hexagonal VMoSi (10-10) surface (P-62m), 11.5 Å thin film by DFT (r2SCAN) -> average nearest-neighbor distance ⟨dNN⟩ 2.459 Å, separation of the film's two opposite outermost atomic planes 9.812 Å, shortest interatomic distance 2.349 Å
trigonal RbK3Na2Bi2 (P3m1), neutral K monovacancy (VK) (next to 4 Bi, 1 K, 3 Na and 3 Rb), 32-atom supercell, referenced to the pure elements by DFT (r2SCAN) -> formation enthalpy 1.2 eV
trigonal HfZr2SnSe8 (P-3m1), vanadium substitutional on Hf, 1 of 4 replaced by DFT (r2SCAN) -> largest on-site spin moment 1.611 μB
tetragonal VNi6Si (P4/mmm), Pt substitutional on Ni (Pt_{Ni}) (next to 8 Ni and 4 Si), dopant: Pt, 4.17% by WC (remark: doubtful: the average over energy may be far from the value at the Fermi level itself, and can even change the other way) -> average DOS within approximately ±0.4 eV of the Fermi level 0.841 states/eV per atom
tetragonal BaSr4Ca (101) surface (P4/mmm), 13.3 Å thin film by rev-vdW-DF2 -> average DOS within approximately ±0.2 eV of the Fermi level 1.395 states/eV per atom
Ga4PAs2Sb (Pm), neutral Sb vacancy, 32-atom cell by hybrid DFT (HSE06) -> calculated max. energy gap near EF 0.301 eV, calculated energy separation between the highest filled and lowest empty states 0.000 eV
monoclinic La3CuO6 (P2/m) by DFT (r2SCAN) (remark: doubtful) -> effective mass of electrons 2.07 m_e
orthorhombic La2RuN3 (Immm), neutral La monovacancy (VLa), 30-atom simulation cell by HSEsol -> average DOS within approximately ±0.4 eV of the Fermi level 0.397 states/eV per atom
rhombohedral SrNiH6 (R-3m) by r2SCAN+rVV10 -> ΔEf -0.3 eV per atom
tetragonal HfZr3Au2 (110) surface (P4mm), 6.9 Å thin film by r2SCAN+rVV10+SOC -> average DOS within approximately ±0.2 eV of the Fermi level 1.390 states/eV per atom
double perovskite Ca2CoTeO6 by rMS-RPBEl -> largest on-site spin moment 2.667 μB [lab value: ordered moment = 2.37 μB (for Co, 2.2 K, neutron powder diffraction)]
CoIn6 (P4/mmm), neutral Co vacancy, 28-atom cell by r2SCAN+rVV10 -> average DOS within approximately ±0.4 eV of the Fermi level 0.536 states/eV per atom